DFT results

compound & space group & case & experiment & theory & remark & result \\
\hline
ordered HfTe$_{0.75}$Se$_{0.25}$ & C2 & - & - & PBEsol & - & VRH shear modulus G 57.89 GPa; Hill-averaged Young's modulus 149.4 GPa; largest normal-mode wavenumber at the simulation cell's Brillouin-zone center 215.4 cm⁻¹; enthalpy of mixing ΔH$_{mix}$ from the I41md end members HfSe and HfTe 37.37 meV per atom; isotropic Poisson ratio (VRH) 0.290; polycrystalline longitudinal sound velocity 4.187 km s⁻¹ \\
ZrZnBi intermetallic & I4/mmm & - & - & r²SCAN & without LO-TO splitting & top zone-centre optical mode 231 cm⁻¹ \\
hafnium vanadium molybdenum silicide (Hf$_6$VMoSi$_4$) & C2/m & - & - & PBEsol & doubtful: the average over energy may be far from the value at the Fermi level itself, and can even change the other way & electronic density of states near the Fermi level (within about 0.4 eV) 0.635 states/eV per atom \\
Cu2GeO3 & Imm2 & - & - & PBEsol & without LO-TO splitting & top zone-centre optical mode 666 cm⁻¹ \\
LaAgCdSb2 & P3m1 & - & - & PBEsol & without LO-TO splitting & top zone-centre optical mode 149 cm⁻¹ \\
tristrontium diarsenide (Sr$_3$As$_2$) & P-3m1 & - & - & r²SCAN & doubtful: it relaxed to a cell whose proportions differ from the given one's by over 8% & direction-averaged hole mass m$_h$ (harmonic mean) 0.497 m0; VRH shear modulus G 12.83 GPa; Hill-averaged Young's modulus 33.22 GPa; stiffness matrix element C11 64.97 GPa; stiffness matrix element C12 30.50 GPa; stiffness matrix element C13 29.42 GPa \\
ordered Cd$_{0.75}$Zn$_{0.25}$Se$_{0.75}$Te$_{0.25}$ & Pm & -0.8% biaxial strain in the (010) plane & - & PBEsol & - & lowest ω$_{opt}$(Γ) (< 0 if imaginary) 32.84 cm⁻¹ \\
Se$_4$O$_9$ & R-3 & -1% biaxial strain in the (0001) plane & - & MACE-MPA-0+D3(BJ) (machine-learned potential) & - & strain energy per atom 0.899 meV per atom; average in-plane stress (tensile positive) -1.123 GPa \\
Zr3Mg & Pmmm & - & - & r²SCAN & - & lowest ω$_{opt}$(Γ) (< 0 if imaginary) 102.2 cm⁻¹ \\
ordered Ba$_{0.75}$Sr$_{0.25}$ & P-6m2 & - & - & PBEsol & - & electronic density of states near the Fermi level (within about 0.2 eV) 1.490 states/eV per atom; intraband plasma frequency ω$_p$ (isotropic average) 2.004 eV; basal-plane Drude plasma energy ħω_p 2.008 eV; c-axis Drude plasma frequency 1.996 eV; (ρλ)_avg over directions 31.06 10⁻¹⁶ Ω m²; basal-plane ρλ 31.11 10⁻¹⁶ Ω m² \\
Ir$_2$CuZn$_4$ intermetallic & Cmmm & - & - & WC & - & electronic density of states near the Fermi level (within about 0.2 eV) 0.251 states/eV per atom \\
diantimony triselenide (Sb$_2$Se$_3$) & P2$_1$/m & - & Sb2Se3 (Pnma): formation enthalpy -128 kJ/mol (at 298.15 K, by direct synthesis calorimetry) & PBEsol & - & formation enthalpy -0.23 eV atom⁻¹ \\